Calculated properties

Compound & Symmetry & System & Theory & Remark & V/N [Å³ per atom] & measured \\
\hline
monoclinic lanthanum lutetium copper oxide (LaLuCu$_{2}$O$_{5}$) & Cm & - & DFT-r2SCAN & - & 12.9 & - \\
MoSi2-type Ti$_{2}$Pd & - & +0.5% uniaxial strain along [001] & DFT-PBEsol & - & 15.5 & unstrained Ti2Pd (I4/mmm): volume 16.00 Å³/atom (diffraction) \\
trigonal InGa$_{2}$Sb$_{3}$As$_{6}$ & P3m1 & - & AM05 & - & 29.6 & - \\
hexagonal ZrMoS$_{2}$Te$_{2}$ & P-6m2 & - & vdW-DF-cx & - & 22.2 & - \\
InGa5B2P8 & R3m & - & PET-OMat-S (machine-learned potential) & - & 19.1 & - \\
monoclinic silver plutonium chloride (Ag$_{2}$PuCl$_{6}$) & C2/m & - & DFT-HSE06 & - & 29.7 & - \\
Ga4Se3S & Cm & Cm order with 50% unlike pairs & PET-OMat-S+D3(BJ) (machine-learned potential) & - & 23.7 & - \\
tetragonal sodium silver carbide (NaAgC$_{2}$) & P4$_{2}$/mmc & - & DFT-PBEsol & - & 21.2 & - \\
CH3Cl3Sn & Pnma & at 3 GPa & MACE-MPA-0+D3(BJ) (machine-learned potential) & - & 16.1 & CH3Cl3Sn (Pnma) at ambient pressure: volume 20.38 Å³/atom (293 K, diffraction) \\
monoclinic nickel molybdenum silicide (NiMo$_{2}$Si$_{2}$) & C2/m & +2% uniaxial strain along [001] & PET-OMat-S (machine-learned potential) & - & 13.5 & - \\
tetragonal GeSnTe$_{2}$ & P4/mmm & - & PET-OMat-S (machine-learned potential) & - & 30.1 & - \\
trigonal tantalum niobium indium carbide (TaNbInC) & P-3m1 & - & DFT-r2SCAN & - & 15.7 & - \\
monoclinic barium tin copper selenide (BaSnCuSe$_{3}$) & P2$_{1}$/m & +1% biaxial strain in the (010) plane & DFT-PBEsol & - & 26.5 & - \\
Zr3Co2Cu3 & P-62m & -2.25% uniaxial strain along [0001] & DFT-r2SCAN & - & 15.5 & - \\
rhombohedral Nb$_{2}$CSe$_{2}$ & R-3m & -1% biaxial strain in the (0001) plane & r²SCAN+D3(BJ) & - & 17.0 & - \\
CO2 & R-3c & at 4 GPa & rVV10 & - & 11.5 & CO2 (Pa-3) at ambient pressure: volume 14.82 Å³/atom (150 K, diffraction) \\
rhombohedral intermetallic AgInBi & R3m & - & PET-OMAD-S (machine-learned potential) & - & 24.2 & - \\
trigonal Mg$_{3}$S$_{2}$Te & P-3m1 & -3% uniaxial strain along [11-20] & CHGNet 0.3.0 (machine-learned potential) & - & 20.5 & - \\
orthorhombic zirconium palladium silicide (Zr$_{2}$PdSi$_{2}$) & Immm & - & DFT-r2SCAN & - & 17.0 & - \\
orthorhombic intermetallic CaPd$_{5}$AlGa & Cmcm & - & DFT-PBEsol & - & 15.5 & - \\
trigonal intermetallic AuPdCo$_{6}$In$_{4}$ & P3m1 & - & DFT-r2SCAN & - & 15.2 & - \\
Zr3Co3Zn2Hg & Amm2 & Amm2 order with 33% unlike pairs & DFT-PBEsol & - & 15.5 & - \\
monoclinic C$_{5}$FeO$_{5}$ & C2/c & at 4 GPa & rVV10 & - & 12.7 & C5FeO5 (C2/c) at ambient pressure: volume 16.01 Å³/atom (diffraction) \\
monoclinic C$_{5}$H$_{6}$O$_{2}$ & P2$_{1}$/c & - & r²SCAN+D3(BJ) & doubtful: two programs disagree under rVV10 & 8.5 & volume 9.14 Å³/atom (163 K, diffraction) \\
hexagonal intermetallic Mg$_{2}$NiAl & P6$_{3}$/mmc & -1.5% uniaxial strain along [1-100] & EAM (force field) & - & 19.0 & - \\
VAu3 & Pm-3m & - & DFT-HSE06 & - & 17.5 & - \\
R-niobia & - & +1.5% biaxial strain in the (100) plane & r²SCAN+rVV10 & - & 14.2 & unstrained Nb2O5 (C2/m): volume 14.64 Å³/atom (diffraction) \\
triclinic C$_{15}$Bi$_{2}$O$_{15}$W$_{3}$ & P-1 & at 1 GPa & r²SCAN+rVV10 & - & 15.6 & C15Bi2O15W3 (P-1) at ambient pressure: volume 17.61 Å³/atom (diffraction) \\
triclinic C$_{6}$H$_{8}$N$_{10}$O$_{10}$ & P-1 & - & HSE06+D3 & - & 10.1 & volume 10.11 Å³/atom (173 K, diffraction) \\
β-barium borate & - & -1% uniaxial strain along [0001] & DFT-PBEsol & - & 13.5 & unstrained BaB2O4 (R3c): volume 13.92 Å³/atom (323 K, diffraction) \\
trigonal silver cerium nitride (Ag$_{2}$CeN$_{2}$) & P-3m1 & +2.4% biaxial strain in the (0001) plane & MACE-MPA-0 (machine-learned potential) & - & 16.0 & - \\
chalcopyrite ZnSiAs2 & I-42d & -1.2% biaxial strain in the (110) plane & DFT-HSE06 & - & 21.2 & - \\